{"formula": "Ni4Cu3Ag2", "sg": "Imm2", "xc": "PET-OMat-S (machine-learned potential)", "remark": "without LO-TO splitting", "highest Γ-point phonon frequency [cm^-1]": 233}
{"formula": "GeH3BCl5NSi", "sg": "P21/m", "xc": "r2SCAN+rVV10", "formation energy per atom [eV per atom]": -0.9}
{"formula": "triclinic C4H20B4Br2N2O6", "sg": "P-1, triclinic", "case": "at 3 GPa", "xc": "MACE-MPA-0+D3(BJ) (machine-learned potential)", "Hill shear modulus [GPa]": 8.20, "VRH Young's modulus [GPa]": 22.51, "Poisson's ratio from the Hill-averaged bulk and shear moduli": 0.373}
{"formula": "orthorhombic Co5Fe5NiPt", "sg": "Imm2, orthorhombic", "case": "+1% (001) biaxial strain", "xc": "DFT-PBEsol", "d_max from Pt to its first coordination shell [angstrom]": 2.941, "strain perpendicular to the (001) plane [%]": -1.637}
{"formula": "tetragonal Br5ClCs2Hf", "sg": "I4mm, tetragonal", "xc": "TPSSh", "calculated electronic band gap [eV]": 4.2}
{"formula": "In2Ga5PSb6", "sg": "R3m", "case": "+3.6% uniaxial strain along [0001]", "xc": "DFT-r2SCAN", "average volume per atom [Å^3/atom]": 30}
{"formula": "MgGeS3", "sg": "C2/c", "xc": "DFT-HSE06", "calculated electronic band gap [eV]": 2.5}
{"formula": "SnGe2STe2", "sg": "P-3m1", "xc": "DFT-PBEsol", "average volume per atom [Å^3/atom]": 25}
{"formula": "hexagonal C2PbSiTi4", "sg": "P-6m2, hexagonal", "xc": "PET-OMAD-S (machine-learned potential)", "formation energy per atom [eV per atom]": -0.8}
{"formula": "rhombohedral AlAu6", "sg": "R-3, rhombohedral", "xc": "DFT-r2SCAN", "remark": "doubtful: two programs disagree under PBEsol", "n(193 nm)": 1.653}
{"formula": "orthorhombic Al3As2P", "sg": "Immm, orthorhombic", "xc": "DFT (LDA)", "average volume per atom [Å^3/atom]": 17}
{"formula": "hexagonal B2Ir3Pu", "sg": "P6/mmm, hexagonal", "xc": "MS-PBEl", "formation energy per atom [eV per atom]": -0.6}
{"formula": "orthorhombic CoIr2Nb", "sg": "Amm2, orthorhombic", "xc": "rMS-RPBEl", "electronic DOS in a window of about ±0.2 eV centered on the Fermi energy [states/eV per atom]": 0.579}
{"formula": "orthorhombic GeSi2Sn", "sg": "Pmm2, orthorhombic", "case": "+4.5% (001) biaxial strain", "xc": "DFT-r2SCAN", "E_strain [meV atom⁻¹]": 36.18, "average of the two in-plane principal stresses (tension taken as positive) [GPa]": 5.097}
{"formula": "monoclinic HfS5SeSn2", "sg": "Cm, monoclinic", "case": "at 1 GPa", "xc": "DFT-HSE06", "calculated minimum direct band gap [eV]": 1.870}
{"formula": "rhombohedral Al4C3", "sg": "R-3m", "xc": "DFT-HSE06", "calculated electronic band gap [eV]": 2.2, "experimental value": "band gap 3.0 eV (approximate value)"}
{"formula": "trigonal CaO6PbTe", "sg": "P312, trigonal", "xc": "MACE-MPA-0 (machine-learned potential)", "C44 [GPa]": 33.77, "Poisson's ratio from the Hill-averaged bulk and shear moduli": 0.293, "polycrystalline P-wave velocity [km s⁻¹]": 4.873, "v_t (polycrystal) [km s⁻¹]": 2.637, "Debye temperature from elastic constants [K]": 358.2}
{"formula": "Na2SiSe3", "sg": "Cmc21", "case": "+0.5% biaxial strain in the (001) plane", "xc": "DFT-PBEsol", "average volume per atom [Å^3/atom]": 28}
{"formula": "CoO2Pt delafossite", "xc": "DFT-r2SCAN", "unit-cell parameter a [angstrom]": 2.822, "c [angstrom]": 17.80, "density [g/cc]": 11.61, "mean nearest-neighbour distance [angstrom]": 1.921, "shortest Co–neighbor distance in the first coordination shell [angstrom]": 1.894, "d_max from Co to its first coordination shell [angstrom]": 1.894, "experimental value": "a = 2.82, c = 17.8 Å (delafossite)"}
{"formula": "monoclinic CuO7P2Zn", "sg": "C2/m, monoclinic", "xc": "DFT-PBEsol", "remark": "not the ground state", "formation energy per atom [eV per atom]": -1.8}
{"formula": "TaW2Ti4Mo2", "sg": "C2/m", "xc": "MACE-MPA-0 (machine-learned potential)", "formation energy per atom [eV per atom]": -0.1}
{"formula": "cubic BPt6Ti2", "sg": "Fm-3m, cubic", "xc": "DFT-r2SCAN", "remark": "doubtful: two programs disagree under PBEsol", "magnetic moment per atom [μB per atom]": 0.3}
{"formula": "ZnCu4In", "sg": "F-43m", "case": "on the lattice of MgCu4In", "xc": "DFT-PBEsol", "electronic DOS in a window of about ±0.2 eV centered on the Fermi energy [states/eV per atom]": 0.422}
{"formula": "cubic CuPt7", "sg": "Fm-3m, cubic", "xc": "DFT-HSE06", "calculated electronic band gap [eV]": 0.0}